DFT results

We ran r2SCAN+rVV10 on Pbcn MgNb2O6(100) on Fd-3m Si(110) and found that its work of separation is 0.907 J/m², its shortest distance across is 1.73 Å and its interface dipole is -2.52 eV.
We ran r2SCAN+rVV10 with HSE06 band edges on Ir(111) on a corundum-structured Al2O3(01−12) substrate and found that its electron barrier is 4.56 eV.
We ran r2SCAN on PbGa2O4 (space group Ama2) and found that its volume is 15.2 Å³/atom. Experimentally, it has a volume of 15.07 Å³/atom (diffraction).
When α-W(110)/double perovskite Ca3WO6(001), coincidence cell 3 is calculated with r2SCAN+rVV10 with HSE06 band edges (remark: this method failed a lab check: a barrier's change between two metals on one substrate), the electron barrier is 1.02 eV and the hole barrier is 3.60 eV.
We ran a dielectric-dependent hybrid + spin-orbit coupling on the interface of β-(InxGa1−x)2O3 (x = 0.125) with β-(InxGa1−x)2O3 (x = 0.25), coherently strained to (010)-oriented β-In0.25Ga1.75O3 (remark: this method failed a lab check: barrier for holes) and found that its hole barrier from the first layer into the second is -0.0683 eV.
We ran r2SCAN+rVV10 on the tetragonal MnGa(001)/cubic RuAl(100) interface and found that its shortest distance across is 2.44 Å.
When GeS on SnSe2 is calculated with r2SCAN+rVV10 with HSE06 band edges (remark: this method failed a lab check: barrier for holes), the hole barrier from the lower sheet into the upper is -0.851 eV.
When orthorhombic Rh2O3(001) with a cubic MgTe2(110) overlayer is calculated with r2SCAN+rVV10 with HSE06 band edges, the valence offset (film less substrate) is 0.476 eV and the conduction offset (film less substrate) is -0.345 eV.
We ran r2SCAN+rVV10 on the orthorhombic InBr(110)/cubic Si(110) interface, coincidence cell 2 and found that its work of separation is 1.24 J/m², its shortest distance across is 2.34 Å and its interface dipole is -0.403 eV.
We ran r2SCAN+rVV10 with HSE06 band edges on fcc Cu(110)/cubic CdSe(110) (remark: this method failed a lab check: a barrier's change between two metals on one substrate) and found that its electron barrier is -0.182 eV and its hole barrier is 1.57 eV. Measurements on Cu on CdSe find a Schottky barrier for electrons of 0.33 eV (300 K, n-type).
We ran r2SCAN+rVV10 with HSE06 band edges on cubic LaAlO3(110) with an orthorhombic AgCuS(110) overlayer, coincidence cell 2 and found that its valence offset (film less substrate) is 3.22 eV and its conduction offset (film less substrate) is -0.523 eV.
When the tetragonal CuAl2(101)/orthorhombic LaAsTe(001) interface is calculated with r2SCAN+rVV10 (remark: this method failed a lab check: work of separation), the work of separation is 1.16 J/m².